First-principles data

Ta4NbWC3 in P3m1 by MACE-MPA-0 (machine-learned potential) -> C44 77.55 GPa, Hill-averaged Poisson ratio 0.326, v_L (polycrystal) 5.354 km s⁻¹, polycrystalline shear wave velocity 2.724 km s⁻¹, Debye temperature (elastic) 380.3 K
TiZr2Mo intermetallic in Fm-3m by PBEsol -> N(E) within ~0.2 eV of E_F 1.934 states/eV per atom, average v_F 3.417 10⁵ m/s, VRH shear modulus G 21.02 GPa, aggregate Young's modulus Y (VRH) 59.85 GPa, C11 161.6 GPa, C12 115.0 GPa
trirutile Bi2MgO6, +2% [001] uniaxial strain by PBEsol -> frequency of the lowest Γ-point optical mode (negative values denote imaginary frequencies) 65.84 cm-1
CGeSn2 in R3m by r²SCAN -> crystallographic density D_x 6.064 g/cm^3, mean NN distance 2.344 angstrom, cell parameter a 3.942 angstrom, c-axis length 39.33 angstrom, average distance from the Sn site to its first coordination shell 2.396 angstrom
NaInCl4 in I-4 by QSGW -> calculated electronic band gap 7.84 eV
Hf3TiMo2Pt2 in I4mm by PBEsol -> v_L (polycrystal) 4.415 km s⁻¹, polycrystalline shear wave velocity 2.141 km s⁻¹, Debye temperature (elastic) 278.2 K
titanium ruthenium platinum silicide Ti4RuPtSi4 in C2/m by PBEsol -> v_L (polycrystal) 6.704 km s⁻¹, polycrystalline shear wave velocity 3.712 km s⁻¹, Debye temperature (elastic) 503.6 K
AsBa4Cl2Rh in P2/m by PBEsol (remark: doubtful) -> total (electronic + ionic) dielectric constant 26.8
Zr8Fe3Ge in P422 by LDA -> N(E) within ~0.4 eV of E_F 1.500 states/eV per atom, spin polarization P close to the Fermi level -3.44 %, max. atomic spin moment m_s 0.953 μB
Br3Fr2I2K3 in C2/m by PET-MAD-S 1.6 (machine-learned potential) -> frequency of the lowest Γ-point optical mode (negative values denote imaginary frequencies) 22.02 cm-1
Zr5W intermetallic in C2/m by OFR2 -> N(E) within ~0.2 eV of E_F 1.315 states/eV per atom
Sr2Rh intermetallic in Fm-3m by HSE06 (remark: doubtful: it includes the strain energy of another functional's geometry) -> E_form -0.15 eV per atom
cobalt zinc tin oxide CoZnSn2O6 in R3 by SevenNet-l3i5 (machine-learned potential) (remark: without LO-TO splitting) -> highest-frequency Γ mode without LO–TO splitting 564 cm-1
Zn5Se2Te3 in R3m by r²SCAN -> effective mass of electrons 0.13 m_e
LiRhS2 in P-3m1, +4.5% shear strain between [0001] and [1-100] by LDA -> calculated lowest direct band-gap energy E_dir 0.948 eV
tantalum niobium antimonide TaNb2Sb3 in Imm2, under 1.5 GPa by r²SCAN (remark: without LO-TO splitting) -> highest-frequency Γ mode without LO–TO splitting 239 cm-1
lithium cadmium bromide Li2CdBr4 in P-42m by PBEsol -> total (electronic + ionic) dielectric constant 5.6
rhombohedral KNbO3 in R3m, +1.5% [1-100] uniaxial strain by AM05 -> V/N 13.0 Å³ per atom [expt.: unstrained KNbO3 (P4mm): volume 12.98 Å³/atom (diffraction)]
zirconium molybdenum sulfide ZrMoS4 in Pm, biaxial ε_∥ = +1.5%, (001) plane by r2SCAN+D3(BJ) -> longest Mo–X distance (X = first-shell neighbor) 2.461 angstrom, ε_⊥ (normal to the (001) plane) -0.978 %
hafnium aluminum boride Hf3Al2B4 in R32 by PET-OMat-S (machine-learned potential) -> K_0 174 GPa
Ba2SeTe in R-3m by r²SCAN -> cell parameter a 4.840 angstrom, c-axis length 23.80 angstrom, crystallographic density D_x 4.966 g/cm^3, mean NN distance 3.394 angstrom, average distance from Ba to its 6 nearest neighbors 3.428 angstrom
Ir7In intermetallic in Fm-3m by PET-MAD-S 1.6 (machine-learned potential) -> VRH shear modulus G 156.3 GPa, aggregate Young's modulus Y (VRH) 393.1 GPa, C11 422.7 GPa, C12 193.2 GPa, C44 192.3 GPa, Hill-averaged Poisson ratio 0.257
Ag in Fm-3m, +0.8% [111] uniaxial strain by CHGNet 0.3.0 (machine-learned potential) -> V/N 18.0 Å³ per atom [expt.: unstrained Ag (Fm-3m): volume 17.05 Å³/atom (293 K, diffraction)]
Ba2Mg2OP2 in I4/mmm by PBEsol -> E_form -1.46 eV per atom